DFT results

* LuN in Fm-3m: r²SCAN D_calc 11.81 g/cm³, energy above the convex hull of competing phases -730 meV/atom, E_coh per atom 6.63 eV atom⁻¹; vs experiment: density = 11.592 g/cm³ (X-ray)
* zinc-blende AlP: r²SCAN+rVV10 mean atomic volume 20.5 Å3/atom
* CrCuF6 in R-3, no. 148: r²SCAN D_calc 4.30 g/cm³, energy above the convex hull of competing phases -38 meV/atom, E_coh per atom 4.00 eV atom⁻¹
* In2P4SnZn in I-42m, no. 121: HSE06 calculated minimum direct energy gap 1.52 eV, calculated E_g (with SOC) 1.48 eV
* O6PrSbSr2 in Fm-3m, no. 225: r²SCAN ΔE_f -2.73 eV atom⁻¹
* Cu3O7Sr2Y in Pmmm, no. 47: r²SCAN bulk modulus K 140 GPa
* B4HfMg in Immm, no. 71: r²SCAN bulk resistivity at room temperature 12.5 micro-ohm cm
* MnFe2Ge3 in Cmmm: r²SCAN+DMFT at 600 K with a fixed double counting, paramagnetic, with an assumed rate for phonons ρ (paramagnetic, DMFT, T = 600 K) 120 micro-ohm cm, paramagnetic DMFT Seebeck coefficient at 600 K -4 uV/K
* HgMg4S5 in R3m, no. 160: r²SCAN D_calc 3.26 g/cm³, energy above the convex hull of competing phases 38 meV/atom, E_coh per atom 3.56 eV atom⁻¹
* Co3SiU2 in P63/mmc, no. 194, (11-22)-oriented surface: r²SCAN E_surf 2.14 J/m²
* Co2Ga3 in P-3m1, no. 164: r²SCAN (remark: the magnetic order is undecided) largest atom-resolved magnetic moment 0.72 μ_B, volume magnetization μ_0M 0.23 T, absolute value of the spin polarization at E_F 44 %, magnetic energy difference ΔE = E_other − E_FM (lowest-energy other order) 1 meV per magnetic atom
* MnGeO3 in C2/c, (22-1) surface: r²SCAN+U E_surf 0.88 J/m²
* HfO4Si in I41/amd, no. 141: r²SCAN ε_∞ 3.70, frequency of the lowest-lying optic mode at the zone centre 142 cm-1, max. Gamma-point phonon frequency (incl. LO/TO splitting) 1111 cm-1, mean polar phonon frequency 290 cm-1; vs experiment: HfO4Si (phase not stated): electronic permittivity = 3.8
* chalcopyrite InLiSe2: an independent-particle absorption spectrum (r²SCAN, shifted to HSE06's gap) photovoltaic efficiency limit for an absorber thickness of 50 nm 4.1 %, calculated absorption onset offset E_onset − E_g 0.07 eV
* BiGeTe3 in P-31m: r²SCAN EPC constant λ at a p-type doping level of 0.05 holes/atom (r2SCAN) 0.136, r2SCAN ω_ln for hole doping of 0.05 per atom 6.7 meV, T_c (anisotropic, r2SCAN, 0.05 holes/atom) 0.0 K, r2SCAN superconducting transition temperature at a doping of 0.05 holes per atom 0.0 K
* F3Na3O3W in R3, no. 146: HSE06 calculated minimum direct energy gap 6.45 eV, D_calc 4.40 g/cm³, energy above the convex hull of competing phases -20 meV/atom
* Al6Ni5 in Immm, no. 71: r²SCAN ΔE_f -0.64 eV atom⁻¹
* In3Sc2 in P4/m, no. 83: r²SCAN (remark: the magnetic order is undecided) total magnetic moment per atom 0.07 μB/atom
* β-Mn2O7V2 in C2/m, no. 12: HSE06 highest zone-centre vibrational wavenumber from HSE06, excluding the LO shift 939 cm-1, HSE06 integrated intensity of the strongest infrared band 3623 km/mol per formula unit, HSE06 total integrated infrared absorption intensity per unit volume 95.91 km/mol per Å³, fraction of the total IR intensity in the strongest line (HSE06) 27 %
* MgTe4Zn3 in P-43m, no. 215: HSE06 calculated minimum direct energy gap 2.37 eV; vs experiment: MgTe4Zn3 (alloy, F-43m): band gap = 2.4 eV (UV-vis-NIR transmittance)
* AlAsGa2Se3 in P1, no. 1: r²SCAN D_calc 4.69 g/cm³, energy above the convex hull of competing phases 50 meV/atom, E_coh per atom 3.51 eV atom⁻¹
* Pd3PrSb2 in C2/m, no. 12: r²SCAN mean atomic volume 21.0 Å3/atom
* AgIn5Se8 in P-42m, no. 111: r²SCAN+rVV10 mean atomic volume 28.3 Å3/atom; vs experiment: volume = 27.86 Å³/atom (diffraction)
* Mo2Si in P-31m: r²SCAN r2SCAN resistivity of a square wire of width 8 nm at 300 K, including any spin-orbit correction 41.5 micro-ohm cm, r2SCAN Drude scattering time τ of electrons at 300 K, including any SOC correction 11.1 fs, electrical resistivity due to phonon scattering at 77 K in the Ziman approximation, using r2SCAN with any correction for spin-orbit interaction 6.93 micro-ohm cm, r²SCAN intraband plasma frequency with spin-orbit coupling correction, if any 3.23 eV, phonon-limited TCR at 300 K 0.368 % per K, r2SCAN electrical resistivity anisotropy ratio (max/min, including any SOC correction) 2.11
* O3ScSm in Pnma, no. 62: HSE06, without spin-orbit coupling (remark: 4f levels left out) calculated absorber energy bandgap (E_g) in the photodiode 6.23 eV
* Y2Mg3In3 in Pmmm: phonons alone in r²SCAN, at 300 K electronic mean free path ℓ at T = 300 K from r²SCAN, with any spin–orbit coupling correction included 11.3 nm, phonon-limited electrical resistivity at 300 K 17.24 micro-ohm cm
* O13Se4Ta2 in Pc, no. 7: r²SCAN+rVV10 ΔE_f -1.65 eV atom⁻¹
* AuRh2Zr in P4/mmm, no. 123: r²SCAN (remark: the magnetic order is undecided) total magnetic moment per atom 0.09 μB/atom
* luzonite AlAs4Ga3 in P-43m, no. 215: r²SCAN calculated minimum direct energy gap 1.30 eV; vs experiment: Ga0.75Al0.25As (alloy, F-43m): band gap = 1.81 eV (film, 300 K, direct, reflectivity)
* Cd2MgS3 in Imm2, no. 44: AMSET without the carriers' screening of phonons (r²SCAN's bands fitted to HSE06's, with spin-orbit coupling) relative contribution of polar optical phonons to electron scattering in the pure crystal at 900 K 95 %, ratio of the maximum n-type power factor along the best axis to the worst-axis power factor at the same carrier concentration (AMSET, 900 K) 1.0, AMSET-calculated best-axis power factor (PF) at 900 K, maximized over electron concentration 3.9 μW/(cm K²), electron conductivity σ_n at 900 K (10¹⁹ electrons/cm³, AMSET) 45 S/cm, μ_e (n = 10¹⁹ cm⁻³, 900 K, AMSET) 28 cm2/V·s
* O40Sr4Ta25 in P2/m, no. 10: r²SCAN shear modulus 90 GPa, Young's modulus (Y) 236 GPa
* BeIn2S4 in I-42m, no. 121: r²SCAN+rVV10 D_calc 3.88 g/cm³, energy above the convex hull of competing phases 29 meV/atom, E_coh per atom 3.93 eV atom⁻¹